First-principles data

| formula | space group | system | experiment | method | remark | result |
|---|---|---|---|---|---|---|
| Cd₂HgSSe₂ | P3m1 | Te-on-Se substitution (next to 1 Cd and 3 Hg), 1 out of 8 | - | r2SCAN meta-GGA | - | lattice constant a 4.309 Å; lattice constant c 10.57 Å; mean distance from the doped site to its 4 nearest neighbours 2.783 Å; change in volume per atom 1.635 % |
| CaCu₂Ga₂Sc | P3̄m1 | neutral vacant Cu site, 36-atom supercell, elemental reference states | - | r2SCAN+SOC | doubtful: it includes the strain energy of another functional's geometry | defect formation energy 1.37 eV |
| LaSc2NO2 | P-3m1 | - | - | GGA-PBEsol | - | density of states within about 0.4 eV of the Fermi level 0.257 states/eV per atom |
| Co₂MnSn | Fm3̄m | Zn-on-Mn substitution, 1 out of 8 | - | r2SCAN meta-GGA | - | lattice constant a 5.961 Å; mean distance from the doped site to its 8 nearest neighbours 2.573 Å; change in volume per atom 0.523 % |
| MnPdSi₂Y | I4̄m2 | - | - | r2SCAN meta-GGA | - | energy of formation -0.69 eV per atom |
| AuIn₃Ti₄ | P4/mmm | (110) surface, film 6.2 angstroms in thickness | - | r2SCAN meta-GGA | - | density of states within about 0.2 eV of the Fermi level 1.183 states/eV per atom |
| GeMo₅Nb₆ | Immm | (001) surface, film 20.3 angstroms in thickness | - | HSE03 | - | density of states within about 0.2 eV of the Fermi level 0.587 states/eV per atom |
| Ru3NiAl4 | I4/mmm | neutral Ru-on-Ni antisite, 32-atom cell | - | HSE06 hybrid DFT | - | density of states within about 0.4 eV of the Fermi level 0.386 states/eV per atom |
| CdMgSTe | P4/mmm | - | - | HSE06 hybrid DFT | - | volume 23.5 Å³ per atom |
| I₄LiSc | C2/m | 2D sheet, N = 2 layers | - | r2SCAN+D3(BJ) | - | calculated band gap 1.86 eV |
| W5Mo3 | R32 | (10-10) surface, 10.2 Å film | - | HSE06 hybrid DFT | - | work function 4.40 eV |
| A15 Nb₃Rh | - | Li-on-Rh substitution, 1 out of 8 | - | r2SCAN meta-GGA | - | lattice constant a 5.148 Å; mean distance from the doped site to its 12 nearest neighbours 2.885 Å; change in volume per atom -0.038 % |
| Ni2Cu4Al | R3m | (11-20) surface, 6.4 Å film | - | DFT-LDA | doubtful: it includes the strain energy of another functional's geometry | surface energy 2.33 J/m² |
| YGa6 | P4/nbm | - | - | HISS | - | density of states within about 0.4 eV of the Fermi level 0.153 states/eV per atom |
| AgAl₈Ni₆Pt | Cmmm | neutral vacant Ni site (site 1 of 3), 32-atom supercell, elemental reference states | - | r2SCAN meta-GGA | - | defect formation energy 1.09 eV |
| LiRuSiTa | F4̄3m | - | - | HSEsol | - | calculated widest gap near the Fermi level 1.105 eV; calculated gap between filled and empty levels 1.105 eV |
| Cd₂S₇Zn₅ | R3m | - | - | HSE06 hybrid DFT | - | calculated widest gap near the Fermi level 2.591 eV; calculated gap between filled and empty levels 2.591 eV |
| Cl₆InRbSn | P312 | - | - | PET-OMAD-S (machine-learned potential) | without LO-TO splitting | top optical phonon 254 cm⁻¹ |
| Cu₂GeSe₃ (copper germanium selenide) | Cc | - | volume = 21.48 Å³/atom (293 K, diffraction) | HSE06 hybrid DFT | - | volume 21.8 Å³ per atom |
| Co2Cu5 | C2/m | (100) surface, 12.3 Å film | - | HSE06 hybrid DFT | doubtful: the cells may be in different spin or electronic states, so their differences needn't come from the stated change | density of states within about 0.2 eV of the Fermi level 0.257 states/eV per atom; spin polarisation near the Fermi level -14.59 %; largest spin moment on one atom 2.152 μB |
| Ni₄Sc₅Zn | P4/mmm | - | - | DFT-LDA | - | density of states within about 0.2 eV of the Fermi level 0.729 states/eV per atom |
| CCrMn₂ | Cmcm | - | - | MACE-MPA-0 (machine-learned potential) | - | energy of formation -0.11 eV per atom |
| Zr2PtGe | - | (010) film, about 8 Å thick (on the ordered crystal's own axes), with Pd for the outermost Pt | - | HSE06 hybrid DFT | - | calculated band gap 0.00 eV |
| B₆C₃LaPu₂ | R3̄m | - | - | PET-OMat-S (machine-learned potential) | not the ground state | shear modulus (Hill average) 111.2 GPa; Young's modulus (Hill average) 262.2 GPa; elastic constant C11 365.5 GPa; elastic constant C12 65.88 GPa; elastic constant C13 58.79 GPa; elastic constant C33 188.4 GPa |